Computed values

r2SCAN+U run on orthorhombic YMnO3 (Pnma), (1 0 0) slab finished: adsorption energy of H on an anion = -0.74 eV
r2SCAN+rVV10 run on CaPr2Te4 (I-42d) finished: volume = 31.4 Å³/atom
HSE06 run on Sr2Ca2Bi2S (I4/mmm) finished: theoretical least direct gap = 1.26 eV, theoretical band gap with spin-orbit coupling = 0.76 eV
r2SCAN run on Mg2MnPd5 (Pbam), (2 0 1) slab finished: work function = 4.35 eV
learned potential, on a structure that it relaxed and DFT didn't run on NiBeP (Pnma), (2 0 1) slab, slab: large finished: adsorption energy of C by a learned potential, on a structure that it relaxed and DFT didn't = 3.51 eV, adsorption energy of O by a learned potential, on a structure that it relaxed and DFT didn't = -0.58 eV, adsorption energy of C less that of O by a learned potential, on a structure that it relaxed and DFT didn't = 4.094 eV
r2SCAN run on CuZn2AlSe4 (I-4) finished: bulk modulus = 69 GPa
r2SCAN run on SrMg9Al3 (C2/m), (010) surface (remark: on the SrMgAl side of (010), next to Mg and Sr) finished: barrier to splitting adsorbed H2 in r2SCAN = 0.54 eV, barrier to splitting gaseous H2 in r2SCAN = 0.452 eV, energy of H2's fragments side by side in r2SCAN = -0.69 eV, transition-state energy for splitting H2 in r2SCAN = 0.45 eV
r2SCAN run on SrGd2O4 (Pnma), (001) surface (remark: with the H2O split) finished: adsorption energy of H2O on a metal or metalloid ion = -1.62 eV, adsorption energy of H2O on a metal or metalloid ion less that of NH3 = -0.74 eV
PBEsol run on MnFe3Si4 (R3) finished: mean surface energy of the equilibrium shape = 2.634 J/m², flatness of the equilibrium shape = 1.03, elongation of the equilibrium shape = 1, sphericity of the equilibrium shape = 0.97, formation energy of a 5 nm particle = -0.374 eV per atom
HSE06 run on BaHf(BO3)2 (R-3) finished: volume = 13.1 Å³/atom; vs measured: BaHf(BO3)2 (R3c): volume 13.00 Å³/atom (295 K, diffraction)
r2SCAN+U (on a learned potential's structures, which DFT didn't relax again where its forces were small, with any size correction from that potential's own relaxations) run on MgAs2O6 (P-31m) finished: migration barrier for interstitial Cu along the easiest path = 0.11 eV
r2SCANh run on orthorhombic Cu2ZnSiS4 finished: energy of formation = -0.73 eV/atom
r2SCAN run on Sr3V2O8 (R-3m) finished: energy of formation = -3.14 eV/atom
an optimally tuned hybrid (PBE-based) run on Zn3Al2Te6 (C2) finished: tuned share of exact exchange at short range = 36.0 %, spread of the Wannier function that it's tuned on = 3.36 Å²
HSE06 run on Pb2PtO6 (Pnnm) finished: theoretical band gap = 0.96 eV
r2SCAN run on Ca3Ga3TaSi2O14 (P321) finished: energy of formation = -2.90 eV/atom
the study of doping limits (r2SCAN, against HSE06's band edges) run on Li3Sb (Fm-3m) finished: n-type doping limit below the conduction-band bottom = 0.06 eV, p-type doping limit above the valence-band top = -0.86 eV
r2SCAN run on LiRu2B2 (Cmmm) finished: density = 7.76 g/cm³, energy above competing phases = 130 meV/atom, cohesive energy = 5.54 eV/atom, states at Fermi level = 0.39 per eV per atom
r2SCAN run on Fe13Ni3 (Amm2) finished: mean energy of a set of vacancies = 1.76 eV
r2SCAN run on ordered Cd0.5Zn0.5S (P-4m2) finished: bulk modulus = 69 GPa
r2SCAN run on Cu6NbO8 (I422), neutral O vacancy finished: change of the net moment by a vacancy = 0.42 μB
r2SCAN+rVV10 run on Cu2CdSiS4 (Pmn21) finished: density = 4.35 g/cm³, energy above competing phases = -16 meV/atom, cohesive energy = 3.98 eV/atom; vs measured: density 4.258 g/cm³ (wurtz-stannite, 300 K, X-ray)
the study of a defect (r2SCAN, against HSE06's band edges) run on post-perovskite MgGeO3 (Cmcm), interstitial C finished: defect's formation energy in mid-gap, under the growth that favours it = 4.11 eV
r2SCAN run on johnbaumite (Ca5(AsO4)3(OH)) (P6_3) finished: energy of formation = -2.47 eV/atom